First-principles data

EAM (force field) run on tetragonal PtTa4 in I4/m, no. 87 finished: volume = 17.8 Å³ per atom
r2SCAN meta-GGA run on KBiS2 in P-3m1 finished: volume = 27.6 Å³ per atom [lab value: KBiS2 (R-3m): volume 27.18 Å³/atom (293 K, diffraction)]
HSE06 hybrid DFT run on monoclinic Ni8PtPdCo2 in C2/m, no. 12 (remark: doubtful) finished: volume = 12.1 Å³ per atom
DFT (PBEsol) run on orthorhombic Au4K2AsPSe8 in P222, no. 16 finished: volume = 27.4 Å³ per atom
PET-MAD-S 1.6 (machine-learned potential) run on orthorhombic Ag4Pd3 in Immm, no. 71 finished: volume = 16.3 Å³ per atom
HSE06 hybrid DFT run on α-UO3 in P-3m1, no. 164 finished: volume = 12.5 Å³ per atom [lab value: UO3 (Pm-3m): volume 18.06 Å³/atom (diffraction)]
BEEF-vdW run on monoclinic Zr2Hf2C in C2/m, no. 12 finished: volume = 19.2 Å³ per atom
EAM (force field) run on monoclinic PdNi5Co2 in Pm, no. 6 finished: volume = 11.5 Å³ per atom
r2SCAN meta-GGA run on Yb4H4Br3Cl in I4mm finished: volume = 19.1 Å³ per atom
MEAM (force field) run on Mn2CoNi in C2/m finished: volume = 11.6 Å³ per atom
DFT (PBEsol) run on RbLiCl2 in Cmcm finished: volume = 26.1 Å³ per atom
PET-OMAD-S (machine-learned potential) run on Cu3Au-type InMg3 finished: volume = 22.0 Å³ per atom
HSE06 hybrid DFT run on trigonal Ti3SiO8 in P3m1, no. 156 finished: volume = 22.1 Å³ per atom
PET-OMat-S+D3(BJ) (machine-learned potential) run on monoclinic ScOI in C2/m, no. 12 finished: volume = 22.0 Å³ per atom
DFT (PBEsol) run on cubic Co3Ni in Pm-3m, no. 221 finished: volume = 10.4 Å³ per atom
DFT (PBEsol) run on orthorhombic VGe3O8 in Immm, no. 71 finished: volume = 9.5 Å³ per atom